DFT results

Q: What does GAM give for CaTlO<sub>6</sub>Br [P312] (in the CaTlO<sub>6</sub>I lattice) (remark: without LO-TO splitting)?
A: The highest zone-center phonon is 580 cm-1.

Q: What does MACE-MPA-0 (machine-learned potential) give for CaBi2 [Cmcm] (remark: without LO-TO splitting)?
A: The highest zone-center phonon is 149 cm-1.

Task: estimate the r2SCAN+D3(BJ) result for AsTe<sub>2</sub> [C2/m] (in the SbTe<sub>2</sub> lattice) (remark: without LO-TO splitting).
Answer: highest zone-center phonon 221 cm-1

Task: estimate the r2SCAN meta-GGA result for Ba<sub>2</sub>GaSbO<sub>6</sub> [Fm-3m] (remark: without LO-TO splitting).
Answer: highest zone-center phonon 720 cm-1

Q: What does PET-OMAD-S (machine-learned potential) give for La<sub>4</sub>N<sub>2</sub>S<sub>3</sub> [C2/c] (remark: without LO-TO splitting)?
A: The highest zone-center phonon is 483 cm-1.

Task: estimate the MACE-MPA-0 (machine-learned potential) result for PbHg<sub>2</sub>Zn<sub>2</sub>Se<sub>5</sub> [I-4m2] (remark: without LO-TO splitting).
Answer: highest zone-center phonon 194 cm-1

Q: What does DFT (PBEsol) give for ordered Ti<sub>1.5</sub>Hf<sub>0.5</sub>In [P4/mmm] (remark: without LO-TO splitting)?
A: The highest zone-center phonon is 226 cm-1.

Q: What does DFT (PBEsol) give for ordered Cd<sub>0.4</sub>Zn<sub>0.6</sub>S<sub>0.4</sub>Se<sub>0.6</sub> [R3m] (-2% (11-20) biaxial strain) (remark: without LO-TO splitting)?
A: The highest zone-center phonon is 332 cm-1.

Task: estimate the r2SCAN meta-GGA result for RbCsAg<sub>3</sub>AuAs<sub>2</sub> [Cm] (in the RbCsAg<sub>3</sub>AuP<sub>2</sub> lattice) (remark: without LO-TO splitting).
Answer: highest zone-center phonon 359 cm-1

Task: estimate the DFT (PBEsol) result for zinc-blende InP [F-43m] (-0.75% biaxial strain in the (110) plane) (remark: without LO-TO splitting).
Answer: highest zone-center phonon 300 cm-1
Experiment gives unstrained InP (zinc blende (B3), F-43m) a highest zone-centre phonon of 306.9 cm⁻¹ (confocal micro-Raman).

Q: What does DFT (PBEsol) give for ordered Mg<sub>1.5</sub>Zn<sub>0.5</sub>SnO<sub>4</sub> [P-3m1] (remark: without LO-TO splitting)?
A: The highest zone-center phonon is 722 cm-1.

Q: What does DFT (PBEsol) give for cubic BaF2 [Fm-3m] (remark: without LO-TO splitting)?
A: The highest zone-center phonon is 243 cm-1.
When it is measured, the highest zone-centre phonon is 240.9 cm⁻¹ (fluorite, single crystal, 300 K, Raman spectroscopy).

Task: estimate the DFT (PBEsol) result for Sr<sub>2</sub>AuP [Fm-3m] (remark: without LO-TO splitting).
Answer: highest zone-center phonon 156 cm-1

Q: What does HSE06 hybrid DFT give for PbV2O6 [C2/m] (remark: without LO-TO splitting)?
A: The highest zone-center phonon is 1027 cm-1.

Q: What does r2SCAN meta-GGA give for Sr<sub>3</sub>La<sub>4</sub>O<sub>9</sub> [R32] (remark: without LO-TO splitting)?
A: The highest zone-center phonon is 595 cm-1.

Q: What does PBE0+SOC give for Cs<sub>2</sub>CaH<sub>2</sub>F<sub>2</sub> [I4/mmm] (at p = 1 GPa) (remark: without LO-TO splitting)?
A: The highest zone-center phonon is 953 cm-1.

Q: What does HISS give for CrB-type ZrSi (+3% (010) biaxial strain, out-of-plane dimension fixed) (remark: without LO-TO splitting)?
A: The highest zone-center phonon is 357 cm-1.

Task: estimate the r2SCAN meta-GGA result for SrCdOSe [P6<sub>3</sub>mc] (in the BaCdOSe lattice) (remark: without LO-TO splitting).
Answer: highest zone-center phonon 494 cm-1

Task: estimate the PET-OMat-S (machine-learned potential) result for Rb<sub>2</sub>HgSiSe<sub>4</sub> [I-42m] (in the K<sub>2</sub>HgSiSe<sub>4</sub> lattice) (remark: without LO-TO splitting).
Answer: highest zone-center phonon 387 cm-1

Task: estimate the DFT (PBEsol) result for Sr<sub>3</sub>Al<sub>2</sub>Se<sub>6</sub> [I4/mmm] (remark: without LO-TO splitting).
Answer: highest zone-center phonon 395 cm-1

Task: estimate the PET-OMat-S (machine-learned potential) result for SiGe4C [P3m1] (at 1.5 GPa) (remark: without LO-TO splitting).
Answer: highest zone-center phonon 618 cm-1

Task: estimate the r2SCAN meta-GGA result for NaAgIn<sub>2</sub>S<sub>2</sub>Te<sub>2</sub> [C2] (remark: without LO-TO splitting).
Answer: highest zone-center phonon 301 cm-1

Task: estimate the DFT (PBEsol) result for LuPO<sub>4</sub> [P4/nbm] (remark: without LO-TO splitting).
Answer: highest zone-center phonon 980 cm-1
Measurements on LuPO4 (I41/amd) find a highest zone-centre phonon of 1069 cm⁻¹ (single crystal, polarized micro-Raman at room temperature).

Q: What does LDA+SOC give for PbCl4 [C2/c] (at 4.5 GPa) (remark: without LO-TO splitting)?
A: The highest zone-center phonon is 348 cm-1.